DFT results

With PBE+D3(BJ), we obtain for tetragonal SrHBr (space group #129) a low-frequency dielectric constant of 9.
When Si3N4 (P63/m) is measured, the static permittivity is 7.9 (ceramic, hot-pressed, at 10 GHz). With PBEsol, we obtain for beta-Si3N4 (space group P63/m) (started as P63/m) a low-frequency dielectric constant of 8.
Calculations on ZnIn2Te4 (space group I-4) with PBEsol (remark: doubtful) yield a low-frequency dielectric constant of 14.
With PBE, we obtain for cubic Na₃OI (space group #221) (+2.4% (001) biaxial strain) a low-frequency dielectric constant of 9.
With PBEsol, we obtain for rhombohedral Zn₂InAl₃O₈ (space group #166) a low-frequency dielectric constant of 10.
With PBE, we obtain for orthorhombic Al₄P₂AsSb (space group #25) (under an applied pressure of 3 GPa) (remark: doubtful) a low-frequency dielectric constant of 11.
With PBE, we obtain for orthorhombic Sc₃InN₄ (space group #47) (shear strain of +3% between the [100] and [010] directions) (remark: doubtful) a low-frequency dielectric constant of 59.
With PBE, we obtain for rhombohedral PbZnSSe (space group #160) a low-frequency dielectric constant of 16.
Calculations on rhombohedral Sc₂GaAlN₄ (space group #160) with PBE yield a low-frequency dielectric constant of 51.
With PBEsol, we obtain for orthorhombic GaAlAsP (space group #25) (under an applied pressure of 1.5 GPa) a low-frequency dielectric constant of 12.
With PBE, we obtain for tetragonal Ba₂ScTaO₆ (space group #123) (constrained to the Ba₂AlTaO₆ lattice) (remark: doubtful) a low-frequency dielectric constant of 68.
With PBEsol, we obtain for monoclinic KH₂PO₃S (space group #8) (+2% (100) biaxial strain) a low-frequency dielectric constant of 7.
Calculations on cubic Al₂PAs (space group #198) with PBE (remark: doubtful) yield a low-frequency dielectric constant of 18.
As measured, AlN (F-43m) has a static permittivity of 8.07 (film, from the ellipsometric dielectric function). With PBE, we obtain for AlN (space group F-43m) (+0.75% uniaxial strain along [111]) a low-frequency dielectric constant of 9.
With PBE, we obtain for rhombohedral PbCdSSe (space group #160) (remark: doubtful) a low-frequency dielectric constant of 17.
Calculations on cubic SrHF (space group #216) (+1.5% (001) biaxial strain) with PBEsol yield a low-frequency dielectric constant of 8.